DFT results

Crystal, Space group, System, Functional, Remark, Volume per atom [A^3/atom], lab value
palladium(II) selenide (PdSe), "P42/mmc, tetragonal", -, vdW-DF2, -, 25.2, "PdSe (P42/mbc): volume 19.50 Å³/atom (153 K, diffraction)"
Cu2ScGaSe4, "I-42m, tetragonal", -, r2SCAN, -, 23.0, -
Hf4ZnCu, "P4/mmm, tetragonal", -, vdW-DF-cx, -, 18.6, -
VSn, Cmmm, -, PET-MAD-S 1.6 (machine-learned potential), -, 19.8, -
L12 trinickel silicide, -, +2% uniaxial strain along [110], PBEsol, -, 10.5, -
β-beryllium oxide, -, -0.5% uniaxial strain along [001], r2SCAN-L, -, 7.1, unstrained BeO (P42/mnm): volume 6.97 Å³/atom (diffraction)
BGa2As2Sb, P3m1, -, SCAN, -, 21.2, -
Zn5S3Te2, "C2, monoclinic", -1.5% uniaxial strain along [010], HSE06, -, 23.1, -
SrGaAlS4, "P4/nbm, tetragonal", -, HSE06, -, 23.9, -
Ga2AsSb, "Pmm2, orthorhombic", -, PET-MAD-S 1.6 (machine-learned potential), -, 25.8, -
Sr4Se3Te, I4/mmm, -, PBEsol, -, 31.4, -
K2TlInCl8, "I-4, tetragonal", -, AM05, -, 32.5, -
SrSbBiO6, P312, -, AM05, -, 15.5, -
Ga2Se2Te, "R-3m, rhombohedral", +1% biaxial strain in the (0001) plane, rVV10, -, 25.0, unstrained Ga2Se2Te (I41md): volume 28.26 Å³/atom (diffraction)
HfMo3N4, "Pm-3m, cubic", -, PBEsol, -, 10.3, -
YSCl, "Pmmn, orthorhombic", -, r2SCAN+D3(BJ), -, 26.5, -
In3GaSe4, "R3m, rhombohedral", -1.6% uniaxial strain along [11-20], r2SCAN+D3(BJ), -, 28.0, -
Sc2NiIr, "Cmmm, orthorhombic", -, MACE-MPA-0 (machine-learned potential), -, 16.4, -
LiLuC2O6, "R-3, rhombohedral", -, MACE-MPA-0 (machine-learned potential), -, 10.7, -
CdCoNiPb, "F-43m, cubic", -, PBEsol, -, 15.5, -
Ti3PtN, Pm-3m, -, r2SCAN, -, 13.6, -
CsBaCl3, "P4/mbm, tetragonal", -, BEEF-vdW, -, 42.2, -
YZr2Rh3, "P4/mmm, tetragonal", -, PBEsol, -, 18.1, -
bcc sodium, -, -, EAM (force field), -, 39.5, "volume 39.49 Å³/atom (293 K, diffraction)"
ZrTiAs, "I4/mmm, tetragonal", at 10 GPa, r2SCAN+SOC, -, 16.6, -
K2Li2ZrSe4, "C2/m, monoclinic", -, r2SCAN, -, 24.5, -
W2CuAl, "Pmmm, orthorhombic", -, PBEsol, -, 14.4, -
NiCo2Al3, "P4/mmm, tetragonal", -, HSE12s, -, 11.2, -
P2SSe2, C2/m, -, HSE06+D3(BJ), -, 20.1, -
Cu7Al, "Fm-3m, cubic", -, EAM (force field), -, 12.4, -
RbMgAgTe2, "I-4m2, tetragonal", -1% uniaxial strain along [001], PBEsol, -, 30.6, -
Mn5Fe, "Cmmm, orthorhombic", -, OFR2, doubtful, 11.1, -